DFT results

When Au5In (P-62m) is calculated with AM05, the cell volume per atom is 17.7 Å³ per atom.
When TiVC (I4̄2d, tetragonal) is calculated with LDA, the cell volume per atom is 11.5 Å³ per atom.
We ran r²SCAN+D3(BJ) on Ca₃In₂As₄ (C2/m, monoclinic) and found that its cell volume per atom is 27.3 Å³ per atom.
We ran r²SCAN on Sc₂HfIr₂ (P3̄m1, trigonal) (+0.75% [112̄0] uniaxial strain) and found that its unit cell dimension a is 4.477 Å, its lattice parameter c is 5.660 Å, its ρ_calc is 10.98 g/cm^3, its average nearest-neighbor distance ⟨d_NN⟩ is 2.753 Å, its minimum first-shell coordination distance d_min of Sc is 2.783 Å and its distance from scandium to the furthest atom in its first coordination sphere is 3.249 Å.
We ran HSE06 on WMo₂Pt (P4₂/mmc, tetragonal) and found that its density of states within about 0.2 eV of the Fermi energy is 0.698 states/eV per atom.
We ran GGA-PBEsol on Mg4ZnS2Se3 (Imm2) (+1.5% biaxial strain in the (001) plane) and found that its ε_s is 7.7.
We ran WC on HfAuIn (F4̄3m, cubic) (remark: without LO-TO splitting) and found that its maximum zone-center phonon frequency (no LO-TO splitting) is 163 cm-1.
We ran r²SCAN on In₂GaP₂Sb (Cm, monoclinic) and found that its unit cell dimension a is 13.99 Å, its unit cell dimension b is 4.197 Å, its lattice parameter c is 5.976 Å, its ρ_calc is 5.039 g/cm^3, its average nearest-neighbor distance ⟨d_NN⟩ is 2.492 Å and its conventional unit cell angle β is 114.9 deg.
When SrRu₃Ga₂ (P6/mmm, hexagonal) is calculated with GGA-PBEsol, the K_0 is 144 GPa.
When CdZr₂N (R3̄m, rhombohedral) is calculated with PET-OMat-S (machine-learned potential), the E_f is -1.01 eV atom⁻¹.
When Pd2InGaSn2 (P-4m2) is calculated with r²SCAN, the density of states within about 0.4 eV of the Fermi energy is 0.359 states/eV per atom, the ω_max(Γ) of the simulation cell is 186.4 cm-1 and the mixing energy relative to PdInSn and PdGaSn in the F4̄3m structure is 8.043 meV atom⁻¹.
When NbRh (P2/m, monoclinic) is calculated with GGA-PBEsol, the cell volume per atom is 15.4 Å³ per atom. In experiments on NbRh (P4/mmm), the volume is 15.38 Å³/atom (diffraction).
We ran optB86b-vdW on SnGe (C2/m, monoclinic) and found that its density of states within about 0.2 eV of the Fermi energy is 0.439 states/eV per atom and its mean Fermi speed is 9.768 10⁵ m/s.
We ran r²SCAN+D3(BJ) on HfTiSe2Te2 (Pm) (+1% biaxial strain in the (100) plane) (remark: without LO-TO splitting) and found that its maximum zone-center phonon frequency (no LO-TO splitting) is 265 cm-1.
When Rb₂AsAgCl₆ (Fm3̄m, cubic) is calculated with SCAN0, the cell volume per atom is 27.1 Å³ per atom.
We ran mBEEF on MgH₂CdO₂Cl₂ (P3m1, trigonal) and found that its E_f is -1.60 eV atom⁻¹.
We ran r²SCAN on ZnAlAsSe (R3m) (-1.5% biaxial strain in the (0001) plane) and found that its cell volume per atom is 22.3 Å³ per atom.
We ran GGA-PBEsol on Li₃TaO₄ (C2/m, monoclinic) (remark: doubtful: two programs disagree under PBEsol) and found that its ε_s is 33.5.
We ran LDA on BaCrNiAs₂ (I4̄m2, tetragonal) and found that its density of states within about 0.2 eV of the Fermi energy is 0.600 states/eV per atom, its spin polarisation near the Fermi level is 59.43 % and its largest local magnetic moment (spin contribution) is 2.052 μ_B.
We ran HSE06 on AlGeSb (P3̄m1, trigonal) (in the GaGeSb lattice) and found that its theoretical VBM–CBM gap is 0.00 eV.
We ran GFN1-xTB (tight binding) on SnSi₅C₆ (C222, orthorhombic) and found that its average electron effective mass is 0.42 m₀.
We ran r²SCAN on Sn₃SiGe₄ (Cm, monoclinic) (2 GPa) and found that its unit cell dimension a is 14.00 Å, its unit cell dimension b is 4.173 Å, its lattice parameter c is 7.265 Å, its ρ_calc is 5.360 g/cm^3, its average nearest-neighbor distance ⟨d_NN⟩ is 2.505 Å and its minimum first-shell coordination distance d_min of Ge is 2.446 Å.
When matlockite-type BaFCl (P4/nmm) (+1.2% shear strain between [001] and [110]) is calculated with vdW-DF-cx (remark: without LO-TO splitting), the maximum zone-center phonon frequency (no LO-TO splitting) is 296 cm-1.
When TiSi (P2₁/m, monoclinic) is calculated with HSE12s, the theoretical VBM–CBM gap is 0.00 eV. Measurements on TiSi (Pnma) find a band gap of 0 eV (metallic, no gap).